First-principles data

ordered Sc0.25Al0.25Ga0.5N (R3m), biaxially strained by +0.8% in the (0001) plane
functional: PBE
unit-cell parameter a: 3.068 Å
c-axis length: 29.51 Å
density: 5.539 g/cm³
average distance from each atom to its closest neighbor: 2.136 Å
shortest Al–X distance (X in the first shell): 2.101 Å
longest Al bond length in the first coordination shell: 2.107 Å

WMo2O6 (P3m1)
functional: rev-vdW-DF2
electron effective mass: 0.65 mₑ

Ni6BC2 (P-62m)
functional: MACE-MPA-0 (machine-learned potential)
lowest optical phonon frequency at Γ (imaginary shown as negative): -182.3 cm⁻¹

YBiSbO4Br (I4/mmm), biaxially strained by -0.75% in the (001) plane
functional: PBEsol
lowest optical phonon frequency at Γ (imaginary shown as negative): 65.10 cm⁻¹

V4GaTe8 (F-43m)
functional: r2SCAN
volume: 26.7 Å³ per atom

Ca2TiSiO6 (P4/mmm), +1% uniaxial strain along [110], other dimensions held
functional: PBE
calculated minimum direct energy gap: 2.432 eV

ordered CsAg4Te1.5Se1.5 (Pmm2)
functional: optB86b-vdW
density of states within about 0.4 eV of the Fermi energy: 0.372 states/eV per atom

wurtzite aluminum arsenide (P6_3mc)
functional: PBEsol
E_f: -0.43 eV per atom
measured: AlAs (F-43m): formation enthalpy -116.3 kJ/mol (298.15 K)

Rb3K3Cu2O2 (P-4m2)
functional: AM05
volume: 31.6 Å³ per atom

ordered Cd0.75Zn0.25Se (P3m1)
functional: PET-OMAD-S (machine-learned potential)
volume: 26.7 Å³ per atom

InGaSe2, sheet, +3.2% uniaxial strain along a shortest lattice vector
functional: r2SCAN
strain energy E_s: 6.177 meV per atom
uniaxial membrane stress (negative in compression): 1.832 N/m

In2NAs (P3m1)
functional: LDA
remark: without LO-TO splitting
highest optical phonon frequency at Γ: 490 cm⁻¹

ordered PbTi0.5Hf0.5O3 (Amm2)
functional: PW91
remark: doubtful: it includes the strain energy of another functional's geometry
E_f: -2.42 eV per atom

zinc-blende Si0.5Ge0.5
functional: HSE06
calculated minimum direct energy gap: 2.518 eV

tin dioxide (SnO2) (P2_13)
functional: LDA
electron effective mass: 0.39 mₑ
measured: SnO2 (P42/mnm): electron mass 0.3 m_e (density-of-states)

TiTaO4 (I-4m2)
functional: CHGNet 0.3.0 (machine-learned potential)
B_0: 113 GPa

Ta2AgCu3 (P3m1)
functional: SevenNet-0 (machine-learned potential)
lowest optical phonon frequency at Γ (imaginary shown as negative): 38.04 cm⁻¹

orthorhombic potassium niobate
functional: PBE0@PBE
calculated energy gap: 4.71 eV

NaCl-type lanthanum monosulfide
functional: PBE
elastic tensor component C44: 23.51 GPa
VRH Poisson's ratio: 0.285
polycrystalline longitudinal elastic wave velocity v_l: 4.917 km/s
aggregate shear-wave velocity V_S: 2.696 km/s
θ_D^el: 304.5 K
measured: Debye temperature 276 K (NaCl type, calorimetric, from specific heat at helium temperatures)

GaVGe2 (P63mc)
functional: r2SCAN
density of states within about 0.2 eV of the Fermi energy: 0.540 states/eV per atom

AlN (F-43m)
functional: PBE
low-frequency dielectric constant: 8.7
measured: AlN (F-43m): static permittivity 8.07 (film, from the ellipsometric dielectric function)

PbZnS2 (R-3m), biaxially strained by -1.5% in the (0001) plane
functional: AM05
calculated energy gap: 0.44 eV

KSnH3 (Pm-3m)
functional: PBEsol
density: 3.371 g/cm³
average distance from each atom to its closest neighbor: 2.325 Å
unit-cell parameter a: 4.295 Å
average distance from the Sn site to its 6 nearest neighbors: 2.147 Å

WVN2 (P3m1)
functional: PBE
volume: 11.4 Å³ per atom

Mn3Ni2AgP3 (Amm2), biaxially strained by -1.6% in the (001) plane
functional: PBEsol
density of states within about 0.2 eV of the Fermi energy: 0.613 states/eV per atom
spin polarisation in the vicinity of the Fermi level: -32.54 %
largest local magnetic moment (spin contribution): 2.027 μB
strain energy E_s: 3.531 meV per atom
⟨σ_∥⟩ (tension positive): -2.675 GPa

ordered Sn0.5Ge2Si0.5N4 (Pm), -0.8% uniaxial strain parallel to [100]
functional: HSE06@PBE
calculated minimum direct energy gap: 3.329 eV

tungsten mononitride (WN) (P6_3/mmc)
functional: revPBE
remark: doubtful: it includes the strain energy of another functional's geometry
E − E(P63mc): -5.21 meV per atom

Bi5Sb3 (R3m)
functional: PET-OMAD-S (machine-learned potential)
volume: 32.8 Å³ per atom

In4GaAlN6 (Cm), -2% uniaxial strain along [001]
functional: PBEsol
unit-cell parameter a: 12.55 Å
cell parameter along the b axis: 3.414 Å
c-axis length: 7.973 Å
density: 6.426 g/cm³
average distance from each atom to its closest neighbor: 2.027 Å
shortest N–X distance (X in the first shell): 1.909 Å

awaruite (FeNi3), biaxially strained by +2% in the (001) plane
functional: EAM (force field)
strain energy E_s: 7.534 meV per atom
⟨σ_∥⟩ (tension positive): 5.041 GPa

MgSb2O6 (Cmmm)
functional: PBE
remark: doubtful: the gap is so narrow that the bands may be inverted
harmonic average of the effective mass of holes over crystal directions: 2.753 mₑ

CaBr2, sheet
functional: PBE0@PBE
calculated minimum direct energy gap: 7.279 eV